Simulation summary

Task: estimate the r²SCAN result for orthorhombic CoBaP2 (Cmcm, orthorhombic).
Answer: crystal density 4.85 g/cm^3, formation energy ΔEcp relative to the most competing phases 97 meV per atom, cohesive energy Ec 4.21 eV per atom and electronic DOS g(EF) 0.06 per eV per atom

Q: What does r2SCAN+rVV10 give for LaBi2O3 (P-3m1)?
A: The ΔEf is -2.09 eV per atom.

Q: What does HSE give for tetragonal Ca4LiSb2N (I-4m2, tetragonal)?
A: The computed band gap Eg is 1.19 eV.

Q: What does PBE, for the best-conducting or the mean polarisation give for orthorhombic AuLiNa (Pnma, orthorhombic) (wavelength: 633, thickness: 10)?
A: The first plasmon energy Ep (best-conducting or mean polarisation) is 2.71 eV.

Q: What does r2SCAN+rVV10 give for orthorhombic PtCa4N3 (Amm2, orthorhombic)?
A: The ΔEf is -0.88 eV per atom.

Q: What does HSE give for orthorhombic LaP3O9 (C2221, orthorhombic)?
A: The computed minimum direct energy gap is 7.51 eV.

Q: What does r²SCAN give for cubic HgKSbSe3 (P213, cubic)?
A: The crystal density is 4.38 g/cm^3, the formation energy ΔEcp relative to the most competing phases is 14 meV per atom and the cohesive energy Ec is 2.53 eV per atom.

Q: What does r²SCAN give for hexagonal Sn3Ir2RhAc3 (P-62m, hexagonal)?
A: The crystal density is 11.40 g/cm^3, the formation energy ΔEcp relative to the most competing phases is 2 meV per atom, the cohesive energy Ec is 5.22 eV per atom and the electronic DOS g(EF) is 0.73 per eV per atom.

Task: estimate the r2SCAN+rVV10 result for trigonal InSiHS (P-3m1, trigonal).
Answer: ΔEf -0.32 eV per atom

Q: What does r²SCAN give for orthorhombic AlAc3S6 (Cmc21, orthorhombic)?
A: The maximum thickness-mode coupling k_t² for longitudinal bulk acoustic waves is 0.3 %, the largest d33 over all crystal orientations is 2.4 pC/N, the piezoelectric coefficient e33 along the direction of its maximum is 0.17 C/m², the max. clamped-film piezoelectric constant e31,f is 0.17 C/m², the maximum piezoelectric voltage constant g33 is 22.7 mV m/N and the maximum energy harvesting figure of merit e31,f²/ε is 0.3 GPa.

Task: estimate the r²SCAN result for cubic AlMnPt2 (Fm-3m, cubic).
Answer: crystal density 13.37 g/cm^3, cohesive energy Ec 5.41 eV per atom and electronic DOS g(EF) 0.33 per eV per atom

Task: estimate the GGA-PBEsol result for tetragonal MoNb2B2 (P4/mbm, tetragonal).
Answer: λ⟨ω²⟩ 334 meV² and Allen–Dynes logarithmic average frequency 31.4 meV

Q: What does r2SCAN, Reuss's bound at 300 K give for cubic CaHF (F-43m, cubic)?
A: The r2SCAN Reuss-averaged bulk modulus at 300 K is 59 GPa.

Q: What does r²SCAN give for triclinic Sr6C20P3 (P-1, triclinic)?
A: The crystal density is 3.18 g/cm^3, the cohesive energy Ec is 6.36 eV per atom and the electronic DOS g(EF) is 0.18 per eV per atom.

Task: estimate the r²SCAN result for tetragonal RuReLaSi2 (I-4m2, tetragonal).
Answer: V/N 18.2 A^3/atom

Task: estimate the r2SCAN, from the optical spectrum result for orthorhombic In2HgMg2Li (Pmma, orthorhombic).
Answer: Drude plasma energy ħω_p 6.41 eV

Task: estimate the r²SCAN result for orthorhombic GaTc3Th2 (Cmcm, orthorhombic).
Answer: crystal density 11.76 g/cm^3, formation energy ΔEcp relative to the most competing phases 22 meV per atom, cohesive energy Ec 5.85 eV per atom and electronic DOS g(EF) 0.92 per eV per atom

Q: What does GGA-PBEsol give for tetragonal Ti2CsAs2H (P4/mmm, tetragonal)?
A: The electron-phonon resistivity at 300 K is 45.1 μΩ-cm.

Task: estimate the HSE result for tetragonal NaBH4 (P42/nmc, tetragonal).
Answer: computed band gap Eg 7.62 eV

Q: What does r²SCAN give for TiPd2Pt (I4/mmm)?
A: The crystal density is 12.70 g/cm^3, the cohesive energy Ec is 5.40 eV per atom and the electronic DOS g(EF) is 0.284 per eV per atom.

Q: What does r2SCAN+rVV10 give for tetragonal VLiN2 (I-42d, tetragonal)?
A: The V/N is 11.1 A^3/atom.

Q: What does the Bethe-Salpeter equation (on r2SCAN's bands) give for orthorhombic RbH2AsO4 (Fdd2, orthorhombic) (gap: G0W0)?
A: The BSE binding energy of the lowest singlet exciton is 1.725 eV, the energy offset ΔE of the lowest optically bright exciton from the lowest singlet state is 124 meV, the E(first non-dark singlet) − E(S1) is 0.000 meV, the total oscillator strength of the lowest bright exciton is 0.13 per nm³, the f_osc (first bright exciton, optimal polarization) is 0.4 per nm³ and the exciton singlet–triplet splitting is 502.2 meV.

Experiment gives Ca3UO6 (P21) a volume of 14.16 Å³/atom (diffraction).
Task: estimate the r²SCAN result for Ca3UO6 (P21/c).
Answer: V/N 14.1 A^3/atom

Task: estimate the r2SCAN+D4 result for CuGeSe2Br (Pmn21).
Answer: ΔEf -0.39 eV per atom

Q: What does r²SCAN give for LuCoSi3 (Cmmm)?
A: The ΔEf is -0.59 eV per atom.

Task: estimate the linear response in PBEsol result for cubic ScO (Fm-3m, cubic).
Answer: electron-phonon coupling strength 1.03

Q: What does r2SCAN+rVV10 give for triclinic Tl2Se3P2F12 (P-1, triclinic)?
A: The ΔEf is -2.27 eV per atom.

Q: What does r²SCAN give for cubic Pd3Zr (Pm-3m, cubic)?
A: The electron-phonon resistivity at 300 K is 17.3 μΩ-cm.

Task: estimate the an optimally tuned hybrid (PBE-based, with a spin-orbit correction) result for monoclinic Al2Ga3SbAs4 (Cm, monoclinic).
Answer: computed difference between the minimum direct gap and the fundamental gap with the optimally tuned hybrid functional 0.00 eV

Q: What does HSE give for PbPtCl6 (R-3m)?
A: The computed minimum direct energy gap is 2.70 eV.

Task: estimate the GGA-PBEsol result for tetragonal AlTcSc2 (P4/mmm, tetragonal).
Answer: magnetic moment per atom 0.00 μ_B/atom

Task: estimate the HSE result for tetragonal SnTiPb2O6 (I4mm, tetragonal).
Answer: computed band gap Eg 3.56 eV